First-principles data

At the rVV10 level, LaRh (Cmcm, #63) shows a mean atomic volume of 25 Å3/atom.

According to BLYP, alpha-CsCl (Pm-3m) has a mean atomic volume of 40 Å3/atom. As measured, it has a volume of 35.04 Å³/atom (diffraction).

At the revTPSS level, Mg2Si (Fm-3m, #225) shows a mean atomic volume of 21 Å3/atom. When Mg2Si (Fm-3m) is measured, the volume is 21.34 Å³/atom (diffraction).

At the vdW-DF2 level, rock-salt RbH (Fm-3m, #225) shows a mean atomic volume of 27 Å3/atom. In experiments on RbH (Fm-3m), the volume is 27.35 Å³/atom (298 K, diffraction).

According to PBE0, MnB4 (P21/c, #14) has a mean atomic volume of 7 Å3/atom. Experimentally, MnB4 (C2/m) has a volume of 7.33 Å³/atom (diffraction).

At the LAK level, HfRh3 (Pm-3m) shows a mean atomic volume of 16 Å3/atom. Measurements on it find a volume of 14.96 Å³/atom (diffraction).

According to LDA, alpha-Mg3Bi2 (P-3m1) has a mean atomic volume of 27 Å3/atom.

At the r2SCAN+D3 level, Na2ZnGe2S6 (Cc) shows a mean atomic volume of 23 Å3/atom. Experimentally, Na2ZnGe2S6 (Cc) has a volume of 22.68 Å³/atom (293 K, diffraction).